Simulation summary

Task: estimate the DFT-PBEsol result for KNa3Se2 in No. 115.
Answer: lowest optical phonon at the zone centre (negative if imaginary) 73.84 cm⁻¹, mean lattice thermal conductivity at 300 K 1.087 W/(m K), lattice thermal conductivity across the c axis at 300 K 1.158 W/(m K), lattice thermal conductivity along the c axis at 300 K 0.944 W/(m K) and mean lattice thermal conductivity at 300 K with a single isotope of each element 1.090 W/(m K)

Task: estimate the DFT-r2SCAN result for LaPdGa2Si in No. 44.
Answer: lowest optical phonon at the zone centre (negative if imaginary) 39.51 cm⁻¹

Q: What does rVV10 give for VSn2S3Se3 in No. 146 (+1.2% biaxial strain in the (0001) plane)?
A: The lowest optical phonon at the zone centre (negative if imaginary) is 50.49 cm⁻¹.

Task: estimate the PET-OMat-S (machine-learned potential) result for InGa5As6 in No. 157.
Answer: formation energy -0.31 eV/atom

Task: estimate the MACE-MPA-0 (machine-learned potential) result for Pb5CdS5Se in No. 156 (-1% uniaxial strain along [0001]).
Answer: volume 26.5 Å³/atom

Q: What does DFT-HSE06 give for GeS2 in No. 152 (+1.5% biaxial strain in the (0001) plane, other dimensions held)?
A: The mean distance to the nearest neighbour is 2.231 Å, the shortest distance from Ge to its first shell of neighbours is 2.231 Å and the longest distance from Ge to its first shell of neighbours is 2.245 Å.

Q: What does DFT-PBEsol give for TaMoAu2 in No. 47?
A: The bulk modulus is 229 GPa.

Task: estimate the DFT (LDA) result for MgPd5Se in No. 123 (on the lattice of MgPd5Te).
Answer: density of states within about 0.2 eV of the Fermi level 0.321 states/eV per atom

Q: What does DFT-r2SCAN give for ZnAl2S4 in No. 111?
A: The formation energy is -1.21 eV/atom.

Q: What does DFT-HSE06 give for BaRh2Cu3 in No. 191?
A: The elastic constant C33 is 200.1 GPa, the elastic constant C44 is 48.97 GPa, the Poisson's ratio (Hill average) is 0.349, the longitudinal speed of sound in a polycrystal is 4.049 km/s, the transverse speed of sound in a polycrystal is 1.951 km/s and the elastic Debye temperature is 255.2 K.

Task: estimate the MACE-MPA-0 (machine-learned potential) result for Ni3ZnSi2 in No. 191.
Answer: lowest optical phonon at the zone centre (negative if imaginary) 85.14 cm⁻¹

Q: What does DFT-HSE06 give for GaSc4InN6 in No. 156?
A: The theoretical band gap is 1.50 eV.

Task: estimate the DFT-HSE06 result for K2TlAsCl6 in No. 146.
Answer: theoretical smallest direct gap 2.961 eV

Task: estimate the DFT-PBEsol result for Ta2NiSi2 in No. 71.
Answer: lowest optical phonon at the zone centre (negative if imaginary) 87.38 cm⁻¹

Q: What does MACE-MPA-0 (machine-learned potential) give for Nb6C2O3N in Cm (remark: doubtful: it relaxed to a cell whose proportions differ from the given one's by over 8%)?
A: The shear modulus (Hill average) is 74.32 GPa, the Young's modulus (Hill average) is 200.1 GPa, the highest zone-centre vibration of the computed cell is 488.4 cm⁻¹, the energy of mixing from Nb3CN2 and Nb3CO2 in the Amm2 structure is 29.89 meV/atom, the Poisson's ratio (Hill average) is 0.346 and the longitudinal speed of sound in a polycrystal is 6.407 km/s.

Task: estimate the DFT-PBEsol result for LaZr3 in No. 123.
Answer: density of states within about 0.2 eV of the Fermi level 1.359 states/eV per atom, mean Fermi velocity 3.508 10⁵ m/s, shear modulus (Hill average) 31.70 GPa, Young's modulus (Hill average) 81.91 GPa, elastic constant C11 125.9 GPa and elastic constant C12 20.02 GPa

Q: What does r²SCAN+D3(BJ) give for LuZrSbO6 in No. 149?
A: The formation energy is -2.92 eV/atom.

Q: What does SevenNet-0 (machine-learned potential) give for K3F2Br in No. 71?
A: The shear modulus (Hill average) is 10.21 GPa, the Young's modulus (Hill average) is 26.28 GPa, the Poisson's ratio (Hill average) is 0.287, the longitudinal speed of sound in a polycrystal is 3.732 km/s, the transverse speed of sound in a polycrystal is 2.041 km/s and the elastic Debye temperature is 227.1 K.

Task: estimate the HISS result for Y4Hf3ZrPb4 in C2/m.
Answer: theoretical band gap 0.00 eV

Task: estimate the r²SCAN+rVV10 result for WIr3 in No. 221.
Answer: volume 14.4 Å³/atom
Experimentally, WIr3 (P63/mmc) has a volume of 14.35 Å³/atom (diffraction).

Q: What does DFT-r2SCAN give for Ca6Mg2C in No. 225?
A: The density is 1.710 g/cm³, the mean distance to the nearest neighbour is 2.761 Å, the lattice constant a is 10.54 Å and the mean distance from the C site to its 6 nearest neighbours is 2.484 Å.

Task: estimate the DFT-PBEsol result for SrMoF6 in No. 87.
Answer: elastic constant C13 6.70 GPa, elastic constant C33 136.8 GPa, elastic constant C44 5.31 GPa, largest spin moment on one atom 1.234 μB and Poisson's ratio (Hill average) 0.300

Task: estimate the DFT-PBEsol result for Ba2Rh2Zn in R-3m (-0.8% biaxial strain in the (0001) plane).
Answer: volume 31.8 Å³/atom

Task: estimate the DFT-PBEsol result for Cs2PbBrI3 in Immm (-0.8% biaxial strain in the (001) plane).
Answer: energy relative to the unstrained cell 0.715 meV/atom and mean in-plane stress, positive in tension -0.297 GPa